Task: estimate the r²SCAN+rVV10 result for Sr2GaBi4 (space group #139).
Answer: Im ε_inter at ħω = 3 eV 4.0 and Im ε_inter at ħω = 5 eV 5.4

Task: estimate the r2SCAN result for La2Ir3CuGa4 (space group P-4m2).
Answer: mean net atomic charge of La from Bader analysis 1.64 e, mean net atomic charge of Ir from Bader analysis -1.43 e, mean net atomic charge of Cu from Bader analysis -0.19 e and mean net atomic charge of Ga from Bader analysis 0.31 e

Q: What does r²SCAN+rVV10 give for Cs6Dy21S34Cl (space group #12)?
A: The average volume per atom is 27.3 Å^3/atom.
When Cs6Dy21S34Cl (C2/m) is measured, the volume is 27.45 Å³/atom (293 K, diffraction).

Q: What does r2SCAN give for Ca2Pt4AlSi3 (space group #115)?
A: The formation energy from the elements is -1.05 eV per atom.

Task: estimate the r²SCAN with spin–orbit coupling result for Ti8Co3Al4 (space group #115).
Answer: magnetic anisotropy energy density -0.073 MJ/m³, magnetocrystalline anisotropy energy -0.052 meV per magnetic atom and spin magnetization μ₀M 0.26 T

Task: estimate the r2SCAN result for NaEuCr2O8 (space group I-4).
Answer: mn* parallel to the (001) plane 38 m_e

Task: estimate the r2SCAN result for ordered Ba0.5Sr0.5Cu2 (space group #71).
Answer: magnitude of CQ(Sr) 26.6 MHz, highest zero-field quadrupole resonance frequency of the Sr nuclei 4.43 MHz, Vzz at the Cu nucleus 4.79 ×10²¹ V/m², (Vxx − Vyy)/Vzz at the Cu site 0.01, magnitude of CQ(Cu) 25.5 MHz and highest zero-field quadrupole resonance frequency of the Cu nuclei 12.7 MHz

Task: estimate the r2SCAN result for YRhZn11 (space group #12).
Answer: Im ε_inter at ħω = 3 eV 17 and Im ε_inter at ħω = 5 eV 6.4